Calculated properties

When Y2SbO2 (I4/mmm) is calculated with r2SCAN meta-GGA, the volume per atom is 19.6 A^3/atom.
We ran r2SCAN meta-GGA on Tl2Ti2O5 (C2/m) and found that its volume per atom is 16.2 A^3/atom.
When C₇H₅ClN₂O (P2₁/c) is calculated with r2SCAN+rVV10, the volume per atom is 10.2 A^3/atom.
We ran r2SCAN meta-GGA on half-Heusler TaPtGa and found that its volume per atom is 18.2 A^3/atom.
We ran r2SCAN meta-GGA on CuAuS₄ (P2/c) and found that its volume per atom is 19.1 A^3/atom.
We ran r2SCAN meta-GGA on K₂BaHgF₆ (P2₁/c) and found that its volume per atom is 19.2 A^3/atom.
When C₂H₆CdO₆ (P2₁/c) is calculated with r2SCAN+rVV10, the volume per atom is 10.3 A^3/atom.
We ran r2SCAN meta-GGA on LaCeH2S2 (P-6m2) and found that its volume per atom is 17.8 A^3/atom.
When YMn5Si3 (Cmcm) is calculated with r2SCAN meta-GGA, the volume per atom is 15.3 A^3/atom.
When C₅H₅BBrNO₂ (P2₁/c) is calculated with r2SCAN+rVV10, the volume per atom is 11.0 A^3/atom. In experiments on C5H5BBrNO2 (P21/c), the volume is 11.58 Å³/atom (120 K, diffraction).
We ran r2SCAN+rVV10 on La₄SnAs₂Te (P2/m) and found that its volume per atom is 31.9 A^3/atom.
When MgPd2In (Cmcm) is calculated with r2SCAN meta-GGA, the volume per atom is 16.6 A^3/atom.
We ran r2SCAN+rVV10 on CaLa₂Te₄ (Cmcm) and found that its volume per atom is 36.9 A^3/atom.
When Li₂CeVO₄ (I-4m2) is calculated with r2SCAN+U, the volume per atom is 11.0 A^3/atom.
We ran r2SCAN meta-GGA on LiAg₂PaS₄ (P2/m) and found that its volume per atom is 20.2 A^3/atom.
We ran r2SCAN meta-GGA on La₄AgO₇ (C2/m) and found that its volume per atom is 15.8 A^3/atom.
When Ba₂Zn₃Al (Cm) is calculated with r2SCAN meta-GGA, the volume per atom is 27.5 A^3/atom.
We ran r2SCAN meta-GGA on La₆RuRh (R-3) and found that its volume per atom is 35.0 A^3/atom.
When BaSrCa₂Ag₄ (R-3m) is calculated with r2SCAN meta-GGA, the volume per atom is 28.6 A^3/atom.
When Hf₆Zn₂₃Si (Fm-3m) is calculated with r2SCAN meta-GGA, the volume per atom is 15.1 A^3/atom.
When K₄InO₃ (P-1) is calculated with r2SCAN meta-GGA, the volume per atom is 21.4 A^3/atom.
We ran r2SCAN+rVV10 on SrInP (P4/nmm) and found that its volume per atom is 28.6 A^3/atom.
When KHSe₃ (P-1) is calculated with r2SCAN+rVV10, the volume per atom is 26.6 A^3/atom.
When TaOsTe₄ (Pmn2₁) is calculated with r2SCAN+rVV10, the volume per atom is 26.1 A^3/atom.
When La₂Ce₃YN₆ (C2/m) is calculated with r2SCAN meta-GGA, the volume per atom is 16.7 A^3/atom.
We ran r2SCAN+rVV10 on La₄P₂Cl₃ (P-3m1) and found that its volume per atom is 27.8 A^3/atom.
We ran r2SCAN+rVV10 on Cs₂LiYBi₂ (Ibam) and found that its volume per atom is 40.8 A^3/atom.
When Sr3Cu2Ga2 (Pbcm) is calculated with r2SCAN meta-GGA, the volume per atom is 25.3 A^3/atom.
We ran r2SCAN meta-GGA on MgNbRuAl (F-43m) and found that its volume per atom is 15.5 A^3/atom.
When Ca2Pd3Ga5 (Ibam) is calculated with r2SCAN meta-GGA, the volume per atom is 18.7 A^3/atom.
When BaMgZnO₃ (Cmcm) is calculated with r2SCAN meta-GGA, the volume per atom is 13.4 A^3/atom.
We ran r2SCAN meta-GGA on Bi₂(AsO₅)(OH) (Cm) and found that its volume per atom is 12.7 A^3/atom.